Simulation summary

[WC] rock-salt PbTe (Fm-3m): computed minimum direct energy gap = 0.482 eV; vs experiment: smallest direct gap 0.32 eV (rocksalt, 300 K)
[HSE06@PBE] MgZnO2 (P3m1), (11-20) surface, 8.2 Å film: computed minimum direct energy gap = 3.793 eV; vs experiment: MgZnO2 (alloy, P63mc): band gap 4.5 eV (film)
[DFT-PBE] Rb2S, (111) film, ≈9-Å-thick layer: computed minimum direct energy gap = 1.893 eV
[DFT-PBEsol] rock-salt CaSe (Fm-3m): computed minimum direct energy gap = 2.841 eV; vs experiment: smallest direct gap 4.9 eV (at an unstated temperature)
[HSE06@PBE] WMoTe4 (Pmmn): computed minimum direct energy gap = 1.266 eV
[HSE06@PBE] In2GaP3 (Imm2), (010) surface, 6.1 Å film: computed minimum direct energy gap = 1.628 eV
[hybrid DFT (HSE06)] (010)-oriented β-PtI2 surface, 17.0-Å-thick slab: computed minimum direct energy gap = 1.209 eV
[DFT (LDA)] ScGe2SbSe5 (No. 156), sheet, thickness 1 layer: computed minimum direct energy gap = 0.831 eV
[HSE06@PBE] GaSBr (No. 59): computed minimum direct energy gap = 2.271 eV
[DFT (r2SCAN)] PtS2 (No. 164) (remark: doubtful: the gap is so narrow that the bands may be crossed or inverted): computed minimum direct energy gap = 1.021 eV
[r2SCAN+D3(BJ)] BaCdPF (P4/nmm), (100) surface, 13.1 Å film: computed minimum direct energy gap = 1.472 eV
[hybrid DFT (HSE06)] (11-20)-oriented Cs2PdC2 surface (No. 164), 11.5-Å-thick slab: computed minimum direct energy gap = 2.053 eV
[DFT (r2SCAN)] MgSiN2 (No. 156): computed minimum direct energy gap = 2.045 eV; vs experiment: MgSiN2 (Pna21): smallest direct gap 6.35 eV (film, optical transmittance)
[HSE06@PBE] CsRbSe (No. 129): computed minimum direct energy gap = 2.729 eV
[DFT-PBE] rock-salt PbSe (No. 225): computed minimum direct energy gap = 0.433 eV; vs experiment: smallest direct gap 0.29 eV (rocksalt, 300 K, direct)
[DFT (LDA)] (110)-oriented KF surface (No. 225), 9.4-Å-thick slab: computed minimum direct energy gap = 4.781 eV; vs experiment: bulk KF (Fm-3m): band gap 11.0 eV
[hybrid DFT (HSE06)] (110)-oriented ordered Mg0.75Zn0.25O surface (No. 123), 4.3-Å-thick slab: computed minimum direct energy gap = 4.191 eV
[DFT (LDA)] GeSiP2 (Cm), sheet, 2 layers: computed minimum direct energy gap = 0.952 eV
[r2SCAN+rVV10] (11-20)-oriented CuPt-ordered Ga0.5Al0.5As surface, 6.0-Å-thick slab: computed minimum direct energy gap = 0.713 eV
[DFT-PBE] zinc-blende ZnSe (F-43m), (110) surface, 8.0 Å film: computed minimum direct energy gap = 2.052 eV; vs experiment: bulk ZnSe (cubic, F-43m): band gap 2.6 eV
[HSE06@PBE] HfZrO4 (Pmmn): computed minimum direct energy gap = 6.256 eV
[HSE06@PBE] (0001)-oriented quartz-type GeO2 surface, 7.6-Å-thick slab: computed minimum direct energy gap = 4.601 eV; vs experiment: bulk GeO2 (hexagonal, quartz type, P3121): band gap 6.6 eV
[hybrid DFT (HSE06)] YPtSb (No. 216): computed minimum direct energy gap = 0.785 eV; vs experiment: band gap 0.16 eV (high-temperature resistivity)
[DFT (r2SCAN)] (11-20)-oriented SnGe2 surface (No. 156), hydrogen-terminated film, 8.5 Å thick: computed minimum direct energy gap = 1.159 eV
[HSE06@PBE] tetragonal BaO2 (I4/mmm), (001) surface, 13.8 Å film: computed minimum direct energy gap = 4.069 eV
[DFT (r2SCAN)] (110)-oriented zinc-blende Si0.5Ge0.5 surface, hydrogen-terminated film, 15.8 Å thick: computed minimum direct energy gap = 1.150 eV
[DFT-PBEsol] (110)-oriented Li4NH surface (No. 88), 6.8-Å-thick slab: computed minimum direct energy gap = 1.877 eV
[DFT-PBEsol] (010)-oriented Y2HfSiO7 surface (No. 8), 13.8-Å-thick slab: computed minimum direct energy gap = 4.037 eV
[PBE0@PBE] (11-20)-oriented InGaS3 surface (No. 161), 9.5-Å-thick slab: computed minimum direct energy gap = 2.638 eV; vs experiment: bulk InGaS3 (P61): band gap 2.73 eV (imaging spectroscopic ellipsometry)
[HSEsol] (11-20)-oriented Mg3P2 surface (No. 164), 12.4-Å-thick slab: computed minimum direct energy gap = 1.586 eV; vs experiment: bulk Mg3P2 (Ia-3): band gap 1.6 eV (approximate value)
[revPBE+D3(BJ)] Bi2SSeTe (No. 160), sheet, 3-layer-thick film: computed minimum direct energy gap = 0.251 eV
[HSE06@PBE] (11-20)-oriented Cs4CdAsP surface (No. 160), 15.5-Å-thick slab: computed minimum direct energy gap = 1.020 eV